DFT results

When HSY in No. 187 is calculated with PBEsol, the formation energy is -1.66 eV per atom.
When NaCl-type cadmium telluride (biaxially strained by -0.75% in the (110) plane) is calculated with SCAN, the volume is 27.7 Å³ per atom. Experimentally, unstrained CdTe (F-43m) has a volume of 34.01 Å³/atom (diffraction).
When La2Y4Li5Cu in I4/mmm is calculated with PBEsol, the volume is 24.6 Å³ per atom.
We ran GFN1-xTB (tight binding) on As3B5PSb in No. 160 (biaxially strained by +3% in the (10-10) plane) and found that its volume is 14.2 Å³ per atom.
We ran r2SCAN on AlSiTa in No. 11 (biaxially strained by +1.5% in the (010) plane) and found that its density of states within about 0.4 eV of the Fermi level is 0.345 states/eV per atom, its energy relative to the unstrained cell is 4.538 meV/atom and its mean in-plane stress, positive in tension is 3.242 GPa.
We ran SevenNet-0 (machine-learned potential) on Bi4Se8Si in No. 216 and found that its formation energy is -0.38 eV per atom.
When GePb4S2Se3 in No. 166 is calculated with r2SCAN, the volume is 26.8 Å³ per atom.
When Ba4Br10Sn in No. 87 is calculated with PBEsol, the mean electron effective mass is 1.22 electron masses.
We ran MACE-MPA-0 (machine-learned potential) on Bi2NiO6Ru in No. 123 and found that its volume is 12.3 Å³ per atom.
We ran PBEsol on scheelite calcium tungsten oxide (uniaxial [001] strain of +3%) and found that its energy relative to the unstrained cell is 3.141 meV/atom and its uniaxial stress, positive in tension is 2.983 GPa.
When Pt3RuSi4Zr2 in No. 115 (at a pressure of 5 GPa) is calculated with PET-OMAD-S (machine-learned potential), the volume is 15.3 Å³ per atom.
When O8Pb2Si3 in No. 12 is calculated with r2SCAN (remark: doubtful: it relaxed to a cell whose proportions differ from the given one's by over 8%), the volume is 12.8 Å³ per atom.
We ran r2SCAN on O9PbSn2Sr3 in No. 164 and found that its formation energy is -2.26 eV per atom.
When beta-tetrathiafulvalene (C6H4S4) (at a pressure of 0.5 GPa) is calculated with r2SCAN+D3(BJ) (remark: without LO-TO splitting), the highest zone-center phonon frequency is 3231 cm⁻¹.
We ran r2SCAN on Fe5Ge7 in No. 107 (remark: doubtful) and found that its density is 7.392 g/cm³, its mean distance to the nearest neighbour is 2.389 Å, its lattice constant a is 7.616 Å, its lattice constant c is 6.100 Å and its mean distance from the Ge site to its first shell of neighbours is 2.598 Å.
When BaCaHf2O6 in No. 123 is calculated with GW (G0W0@HSE06), the computed band gap is 5.91 eV.